Calculated properties

When Mn2STe [P3m1] is calculated with SCAN, the magnetic moment is 0.00 μB per atom.

We ran PET-OMat-S (machine-learned potential) on tetragonal Mn6Cd2CN [P4/mmm, #123] and found that its lowest Γ-point phonon frequency excluding acoustic modes (imaginary reported as negative) is 99.56 cm^-1.

We ran vdW-DF-C09 on B2 LiAg (+1% axial strain in the [110] direction) and found that its average volume per atom is 15.0 Å³ per atom. Experiment gives unstrained LiAg (Pm-3m) a volume of 15.90 Å³/atom (diffraction).

When BaSrRu2O6 [Amm2] (-2.4% biaxial strain in the (001) plane) is calculated with GGA-PBEsol, the a-axis lattice constant is 7.271 Å, the b is 3.162 Å, the cell parameter along the c axis is 10.54 Å, the crystal density is 7.168 g cm⁻³, the avg. NN distance r_NN is 2.087 Å and the shortest bond length from Sr to its first coordination sphere is 2.525 Å.

We ran GGA-PBE on orthorhombic CoPd3B2 [Fmm2, #42] and found that its magnetic moment is 0.21 μB per atom.

When zinc-blende ZnS [F-43m, #216] is calculated with GGA-PBE, the average volume per atom is 20.1 Å³ per atom. In experiments on ZnS (F-43m), the volume is 19.84 Å³/atom (diffraction).

We ran LDA on orthorhombic Sc3FeC4 [Immm, #71] and found that its mean density of states in a window of roughly ±0.2 eV centred on E_F is 0.391 states/eV per atom, its spin polarization ratio near the Fermi energy is -11.76 % and its largest on-site spin moment is 0.500 μB.

We ran LDA on hexagonal ordered Si1.5Ge0.5C [P63mc, #186] and found that its calculated VBM–CBM gap is 0.00 eV.

We ran TPSS on hexagonal Pb3C2Ge [P63mc, #186] and found that its mean density of states in a window of roughly ±0.4 eV centred on E_F is 0.306 states/eV per atom.

We ran rSCAN on trigonal ZrSi3Ge4 [P3m1, #156] (remark: doubtful: the gap is so narrow that the bands may be crossed or inverted) and found that its calculated VBM–CBM gap is 0.10 eV.

When orthorhombic HfSnS4 [Cmmm, #65] ((001) plane strained biaxially by +0.75%) is calculated with GGA-PBEsol, the average volume per atom is 22.7 Å³ per atom.

When hexagonal SnC [P63/mmc, #194] is calculated with GGA-PBEsol, the average volume per atom is 15.6 Å³ per atom.